DFT results

1. monoclinic ZnTa$_2$O$_6$ (zinc tantalate) in C2/m: PBE0@PBE computed E$_g$^dir 6.723 eV [observed: ZnTa2O6 (Pbcn): band gap 4.36 eV]
2. trigonal La$_5$YO$_9$ in P3m1: LDA computed E$_g$^dir 3.718 eV
3. monoclinic SnSiO$_4$ in P2, +1.5% uniaxial strain along [010]: HSE06@PBE computed E$_g$^dir 4.562 eV
4. rhombohedral KNbS$_3$ in R3m: LDA (remark: doubtful: the gap is so narrow that the bands may be crossed or inverted) computed E$_g$^dir 1.232 eV
5. monoclinic Sr$_2$AlTaO$_6$ (strontium aluminum tantalate) in C2/m, -1.5% uniaxial strain along [010]: HSEsol computed E$_g$^dir 5.078 eV
6. Zn2SnGeO6 in R3, +1.6% biaxial strain in the (0001) plane: HSE06@PBE computed E$_g$^dir 3.092 eV
7. Al3PAsSb in P3m1, +1% uniaxial strain along [11-20]: GW (G₀W₀@PBE) computed E$_g$^dir 1.079 eV
8. cubic RbPbI3 in Pm-3m: LDA computed E$_g$^dir 1.036 eV
9. rhombohedral CdPbSSe in R3m: PBE0@PBE computed E$_g$^dir 1.917 eV
10. monoclinic H$_2$CdGeO$_4$ in Pm: PBEsol computed E$_g$^dir 1.474 eV
11. orthorhombic Zr$_3$HfO$_8$ in Amm2, +1.5% biaxial strain in the (001) plane: revPBE computed E$_g$^dir 3.977 eV
12. PtS in P42/mmc, +1.8% shear strain between [110] and [001]: GW (G₀W₀@PBE) computed E$_g$^dir 1.330 eV [observed: unstrained PtS (P42/mmc): optical gap 1.4 eV (at an unstated temperature, by diffuse reflectance)]
13. CuCl in Fm-3m: PBEsol+D3(BJ) computed E$_g$^dir 2.125 eV [observed: CuCl (zincblende, F-43m): band gap 3.42 eV (4 K, exciton absorption series)]
14. As$_2$O$_2$ClBr, two-dimensional (2D) nanosheet: PBEsol computed E$_g$^dir 2.813 eV
15. rhombohedral aluminum trifluoride, at 2 GPa: WC computed E$_g$^dir 7.721 eV [observed: AlF3 (R-3c) at ambient pressure: band gap 11.0 eV (approximate value)]
16. trigonal BaMg$_2$Bi$_2$ in P$\bar{3}$m1, +1.2% uniaxial strain along [0001]: HSE06@PBE computed E$_g$^dir 1.282 eV